Simulation summary

monoclinic NaSbS2 (C2/c) / r²SCAN+D3 / theoretical lowest direct bandgap: 1.09 eV [expt.: NaSbS2 (alloy, Fm-3m): smallest direct gap 2.0 eV (film, optical absorption)]
hcp Ti / DFT-PBE / shear modulus (isotropic average): 47.6 GPa / E (polycrystalline average): 125 GPa / isotropic Poisson ratio ν: 0.314 / stiffness matrix element C11: 177 GPa / stiffness matrix element C12: 81.3 GPa / stiffness matrix element C13: 76.0 GPa [expt.: shear modulus 43.8 GPa (293 K, isotropic aggregate), Young's modulus 116 GPa (hcp), Poisson's ratio 0.34 (hcp), C11 162.4 GPa (single crystal, 300 K), C12 90 GPa (α (hcp), single crystal, 298 K), C13 69 GPa (hcp)]
PtTe (#166) / revTPSS / E<sub>form</sub>: -0.28 eV atom⁻¹
gamma′-Ni<sub>3</sub>Al (#221) / rVV10 / bulk modulus B<sub>0</sub>: 182 GPa [expt.: bulk modulus 179 GPa (from single-crystal elastic moduli)]
NaBaP<sub>3</sub>O<sub>9</sub> (#19), using the r²SCAN-relaxed structure / G0W0@r²SCAN, plus r²SCAN's shift by spin-orbit coupling / theoretical VBM–CBM gap: 9.26 eV
rutile MgF2 (P42/mnm), on the r2SCAN structure / AFQMC, under hydrostatic pressure (remark: in a supercell of 12 atoms, carried to the infinite crystal by the RPA) / bulk modulus B<sub>0</sub>: 100 GPa [expt.: bulk modulus 101.9 GPa (adiabatic)]
forsterite (Mg<sub>2</sub>SiO<sub>4</sub>) (#62) / LAK / E<sub>form</sub>: -3.08 eV atom⁻¹ [expt.: formation enthalpy -2174 kJ/mol (298 K)]
Co<sub>2</sub>TiSi (#225) / optB88-vdW / E<sub>form</sub>: -0.63 eV atom⁻¹ [expt.: formation enthalpy -245.6 kJ/mol (powder, 298 K, high-temperature direct synthesis calorimetry)]
chalcopyrite LiInTe<sub>2</sub> / AM05 / unit cell dimension a: 6.517 Å / c: 12.640 Å [expt.: a = 6.398, c = 12.46 Å]
rock-salt RbCl / DFT (LDA) (remark: without LO-TO splitting) / ω<sub>max</sub>(Γ): 132 1/cm [expt.: RbCl (Fm-3m): highest zone-centre phonon 118 cm⁻¹ (film, far-infrared transmission)]
GdAg2 (I4/mmm) / PBE+D3 / spin moment per Gd atom: 7.00 Bohr magnetons
LaV<sub>2</sub>Al<sub>20</sub> (#227) / MS2 / mean atomic volume: 16.5 Å³/atom [expt.: volume 16.99 Å³/atom (diffraction)]
CsLaP<sub>4</sub>O<sub>12</sub> (#4) / HSEsol / theoretical VBM–CBM gap: 7.22 eV
β-pyrochlore KOs<sub>2</sub>O<sub>6</sub> / rev-vdW-DF2 / spin moment per Os atom: 0.00 Bohr magnetons
hP12-WB<sub>2</sub> / hybrid DFT (HSE06) / shear modulus (isotropic average): 252 GPa / E (polycrystalline average): 609 GPa / isotropic Poisson ratio ν: 0.209 / stiffness matrix element C11: 645 GPa / stiffness matrix element C12: 151 GPa / stiffness matrix element C13: 198 GPa
rock-salt CoO (Fm-3m), on the r2SCAN+U structure / r²SCAN+U with independent particles and HSE06's gap, at long wavelengths / refractive index (RI): 2.15 / optical birefringence: 0.0205 [expt.: refractive index 2.33 (B1, at 589 nm)]
wulfenite (PbMoO4) (I41/a), on the r2SCAN structure / G0W0@r²SCAN, plus r²SCAN's shift by spin-orbit coupling / theoretical lowest direct bandgap: 4.37 eV
alpha-BeCl<sub>2</sub> (#72) / DFT (r2SCAN) / unit cell dimension a: 5.402 Å / lattice constant b: 10.069 Å / c: 5.229 Å [expt.: a = 5.285, b = 9.807, c = 5.227 Å (diffraction, on the paper's own axes)]
vacancy-ordered double perovskite Rb2TeBr6 (Fm-3m) / r²SCAN+rVV10 / E<sub>form</sub>: -1.19 eV atom⁻¹
zircon-type HoPO<sub>4</sub> / vdW-DF3-opt2 / stiffness matrix element C33: 374 GPa / stiffness matrix element C44: 77.5 GPa / stiffness matrix element C66: 18.2 GPa
rock-salt NaCl (#225) / r²SCAN+D3 (remark: without LO-TO splitting) / ω<sub>max</sub>(Γ): 185 1/cm [expt.: NaCl (Fm-3m): highest zone-centre phonon 164 cm⁻¹ (film, far-infrared transmission)]
rutile SnO2 (P42/mnm) / hybrid DFT (HSE06) / bulk modulus B<sub>0</sub>: 211 GPa [expt.: bulk modulus 205 GPa]
Cs<sub>2</sub>AgBiCl<sub>6</sub> double perovskite (#225) / vdW-DF2 / stiffness matrix element C33: 39.8 GPa / stiffness matrix element C44: 7.2 GPa / stiffness matrix element C66: 7.2 GPa [expt.: C44 8.55 GPa (single crystal, 293 K, Brillouin light scattering)]
antifluorite K<sub>2</sub>S / r²SCANh / mean atomic volume: 33.9 Å³/atom [expt.: volume 33.65 Å³/atom (diffraction)]